Simulation summary

| Formula | Symmetry | System | Method | Remark | Result | lab value |
|---|---|---|---|---|---|---|
| rutile molybdenum dioxide | P4_2/mnm, no. 136 | - | PBEsol | without LO-TO splitting | highest zone-center phonon frequency 618 cm-1 | MoO2 (monoclinic, P21/c): highest zone-centre phonon 740 cm⁻¹ (film, Raman spectroscopy) |
| InSCl | P3m1, no. 156 | - | HSE06+BSE | - | refractive index at 589 nm with excitons 2.312 | - |
| GaAl3N2As2 | Amm2, no. 38 | - | PET-OMAD-S (machine-learned potential) | - | lowest optical phonon at the zone centre (negative if imaginary) 74.16 cm⁻¹ | - |
| KNaZr2O6 | Cm | - | HSE06 | - | volume 14.1 Å³/atom | - |
| Ti3SeS | Cmcm, no. 63 | - | PET-OMat-S (machine-learned potential) | - | shear modulus (Hill average) 25.25 GPa; Young's modulus (Hill average) 64.17 GPa; Poisson's ratio (Hill average) 0.271; longitudinal speed of sound in a polycrystal 4.205 km/s; transverse speed of sound in a polycrystal 2.358 km/s; elastic Debye temperature 294.8 K | - |
| MnSnF6 | R-3 | - | PBEsol+DMFT | not the ground state | largest lasting moment of a d shell in the paramagnet 4.914 μB; largest instantaneous moment of a d shell 4.923 μB | - |
| 1T-Gd2CCl2 | - | - | LDA | - | largest spin moment on one atom 6.909 μB | - |
| MgBeZn2O4 | I-42m | - | PBEsol | - | static dielectric constant 8.1 | - |
| KAlTe2 (potassium aluminum telluride) | I4/mcm, no. 140 | - | G0W0+BSE | - | refractive index at 589 nm with excitons 2.607 | - |
| AlGaHgSeTe3 | P1, no. 1 | - | PET-OMAD-S (machine-learned potential) | without LO-TO splitting | highest zone-center phonon frequency 341 cm-1 | - |
| BNbO4 | F-43m | +2% biaxial strain in the (001) plane | SevenNet-0 (machine-learned potential) | - | volume 18.8 Å³/atom | unstrained BNbO4 (I41/amd): volume 8.81 Å³/atom (diffraction) |
| Cs2MoF5 (cesium molybdenum fluoride) | P4/mmm, no. 123 | under biaxial strain of +1.5% in the (001) plane | PET-OMat-S (machine-learned potential) | not the ground state | lowest optical phonon at the zone centre (negative if imaginary) 31.47 cm⁻¹ | - |
| ordered Ti0.75Zr0.25C | P-6m2, no. 187 | - | r2SCAN | - | volume 10.8 Å³/atom | - |
| InGaPSb | P3m1 | - | SevenNet-l3i5 (machine-learned potential) | - | formation energy -0.21 eV/atom | - |
| Ti6InGe | P-6m2 | - | HSE06 | - | calculated band gap 0.00 eV | - |
| Ag3CuIn2 | Pm | - | HSE06 | - | calculated band gap 0.00 eV | - |
| HfSnSe4 (hafnium tin selenide) | Cmmm, no. 65 | - | r2SCAN | - | density of states within about 0.2 eV of the Fermi level 0.138 states/eV per atom | - |
| Li2Sn2Se3 (lithium tin selenide) | C2/m, no. 12 | - | PBEsol | - | calculated band gap 0.00 eV | - |
| calcium nickel nitride | P4_2/mmc, no. 131 | - | r2SCAN-L | - | volume 14.7 Å³/atom | volume 14.98 Å³/atom (diffraction) |
| Hf4PtAg intermetallic | P4/mmm, no. 123 | - | PBEsol | without LO-TO splitting | highest zone-center phonon frequency 173 cm-1 | - |
| NaLiH4O2BrI | Pm | at 8 GPa | r2SCAN | - | lowest optical phonon at the zone centre (negative if imaginary) 89.49 cm⁻¹; mean electronic relative permittivity 3.118; long-wavelength refractive index (mean over directions) 1.766 | - |
| beta-MoB | Cmcm | +1.6% biaxial strain in the (001) plane | r2SCAN | - | lattice constant a 3.196 Å; lattice constant b 8.633 Å; lattice constant c 3.050 Å; density 8.428 g/cm³; mean distance to the nearest neighbour 2.081 Å; shortest distance from B to its first shell of neighbours 1.836 Å | MoB (Cmcm): a = 3.142, b = 8.496, c = 3.072 Å (on the paper's own axes); unstrained MoB (β, Cmcm): density 8.4 g/cm³ |
| LiYSTe | P3m1 | - | PBEsol | - | formation energy -1.57 eV/atom | - |
| NaAu2AlF6 (sodium gold aluminum fluoride) | R-3, no. 148 | - | WC | - | volume 12.9 Å³/atom | - |